When Ir$_\text{Sn}$ in distrontium stannate (Cmce, #64) (1 out of 4) is calculated with HSE, the theoretical largest energy gap near the Fermi level is 1.618 eV, the theoretical ε(lowest unoccupied) − ε(highest occupied) is 1.618 eV, the total spin moment m$_s$ of the cell is 1 μB and the maximum local spin moment is 0.584 μB. In experiments on undoped Sr2SnO4 (Cmce), the optical gap is 4.6 eV (roughly, at an unstated temperature, by optical absorption).
We ran r²SCAN on Hf$_2$SiAsTe$_2$ (P-4m2, #115) and found that its DOS near E$_F$ (about ±0.2 eV) is 0.215 states/eV per atom.
We ran GGA-PBEsol on Mo$_\text{Pt}$ in L11 PtCu (R-3m, #166) (1 out of 16) and found that its DOS near E$_F$ (about ±0.4 eV) is 0.570 states/eV per atom.
When B19 VPt is calculated with r2SCAN+D3(BJ), the DOS near E$_F$ (about ±0.4 eV) is 0.956 states/eV per atom.
We ran MACE-MPA-0 (machine-learned potential) on InGa6P7 (R3) and found that its c$_{44}$ is 37.14 GPa, its ν (Hill average) is 0.279 and its Vickers hardness (empirical model) is 6.166 GPa.
We ran vdW-DF2 on the (100) surface of SrPtAuAl5 (Imm2) (8.2 Å film) (remark: doubtful: it includes the strain energy of another functional's geometry) and found that its surface formation energy is 0.87 J m-2.
When the (10-10) surface of Fe2Mo (P63/mmc) (12.0 Å film) is calculated with GGA-PBEsol, the theoretical band gap E$_g$ is 0.00 eV.
We ran GGA-PBEsol on Fe$_2$PtPdGaSi (P4mm, #99) and found that its average volume per atom is 13.2 A^3/atom.
When the (110) surface of La2PdGa (P4/mmm) (5.1 Å film) is calculated with TASK, the electron work function is 1.95 eV.
When Ge$_\text{Sb}$ (4-fold site) in Sr$_2$Ag$_4$BiSb$_3$ (strontium silver bismuth antimonide) (P-4m2, #115) (1 out of 12) is calculated with r²SCAN, the unit-cell edge length a is 4.668 Å, the c lattice constant is 12.13 Å, the average bond length at the dopant site (4 nearest neighbors) is 2.726 Å and the per-atom volume change ΔV/V$_0$ is -1.205 %.
When Au$_\text{Mg}$ (13-fold site) in intermetallic Mg$_6$RhAg (C2/m, #12) (1 out of 24) is calculated with HSE, the ΔE$_{sub}$ is -0.34 eV.
When BaVS$_2$O$_8$ (R-3, #148) is calculated with TASK, the maximum local spin moment is 2.782 μB.
We ran r²SCAN on Cs2Rb2AsI (Cm) and found that its theoretical density is 3.148 g/cm^3, its average distance from each atom to its closest neighbor is 3.565 Å, its mean Cs NN distance is 3.561 Å and its mean Rb NN distance is 3.497 Å.
When Ag$_\text{Ir}$ in intermetallic Y$_2$IrPd$_3$Ga$_4$ (P-4m2, #115) (1 out of 4) is calculated with r2SCAN+SOC, the DOS near E$_F$ (about ±0.4 eV) is 0.520 states/eV per atom.
We ran r2SCAN+rVV10 on MgMnF$_4$ (magnesium manganese fluoride) (C2/c, #15) and found that its maximum local spin moment is 4.442 μB.
We ran DFT-LDA on intermetallic V$_8$Ni (I4/mmm, #139) and found that its DOS near E$_F$ (about ±0.2 eV) is 1.012 states/eV per atom.